## Sb₂S₃ (Pnma)
PBE+D3(BJ) results
lattice constant a: 11.18 Å
lattice constant b: 3.846 Å
lattice constant c: 10.93 Å
density: 4.804 g/cm³
mean distance to the nearest neighbour: 2.544 Å
mean spacing of the layers: 5.589 Å
experiment: a = 11.305, b = 3.836, c = 11.223 Å (225 K, diffraction, on the paper's own axes), density = 4.6 g/cm³ (293 K)

## Ba₂ZrSnO₆ (P4/mmm), In atom occupying a Ba lattice site, 25% In
LDA results
lattice constant a: 5.773 Å
lattice constant c: 4.146 Å
mean distance from the doped site to its 12 nearest neighbours: 2.898 Å
change in volume per atom: -1.833 %

## Mo2SSe3 (P-6m2)
PBE+D3(BJ) results
lattice constant a: 3.243 Å
lattice constant c: 25.12 Å

## Sn₂S₃Te (P3m1)
PBE+D3(BJ) results
lattice constant a: 3.744 Å
lattice constant c: 12.12 Å

## CdZrN₂ (R3̄m)
PBEsol results
lattice constant a: 3.307 Å
lattice constant c: 16.06 Å

## Li₂CuO₂ (Immm)
PBE results
lattice constant a: 2.904 Å
lattice constant b: 3.721 Å
lattice constant c: 9.325 Å
experiment: a = 3.662, b = 2.864, c = 9.395 Å (orthorhombic Immm, laboratory powder X-ray diffraction, on the paper's own axes)

## PdSeS (P212121)
PBEsol results
lattice constant a: 5.619 Å
lattice constant b: 5.719 Å
lattice constant c: 7.412 Å
density: 6.064 g/cm³
mean distance to the nearest neighbour: 2.280 Å
shortest distance between two atoms: 2.256 Å

## CoNi₃B₂ (Fmm2)
PBEsol results
lattice constant a: 4.185 Å
lattice constant b: 6.952 Å
lattice constant c: 6.965 Å

## TaTi3Si4 (Pmmm), Nb substituting for Ta, 1 in 4
PBEsol results
lattice constant a: 3.565 Å
lattice constant b: 4.299 Å
lattice constant c: 7.554 Å
mean distance from the doped site to its 12 nearest neighbours: 2.762 Å
change in volume per atom: -0.054 %

## Ge3Si (P3m1)
r2SCAN results
lattice constant a: 3.955 Å
lattice constant c: 12.99 Å

## SnS₂, Br atom occupying a S lattice site in a sheet, 1 in 24
PBE results
lattice constant a: 3.716 Å
height between the outermost atoms: 3.317 Å
mean distance from the doped site to its 3 nearest neighbours: 2.932 Å
change in area per atom: 0.906 %

## ZrTaC₂ (P3̄m1)
PBEsol results
lattice constant a: 3.217 Å
lattice constant c: 15.76 Å